| crystal | space group | functional | average volume per atom [Å3/atom] | experimental value |
|---|---|---|---|---|
| Ga2SiS | P-4m2 | r2SCAN+rVV10 | 21.4 | - |
| Ruddlesden–Popper K2SrTa2O7 | - | DFT-r2SCAN | 14.4 | volume = 14.42 Å³/atom (diffraction) |
| In2BiTe | I41/amd | r2SCAN+rVV10 | 29.8 | - |
| Sn5O6 | P21/c | r2SCAN+rVV10 | 17.2 | - |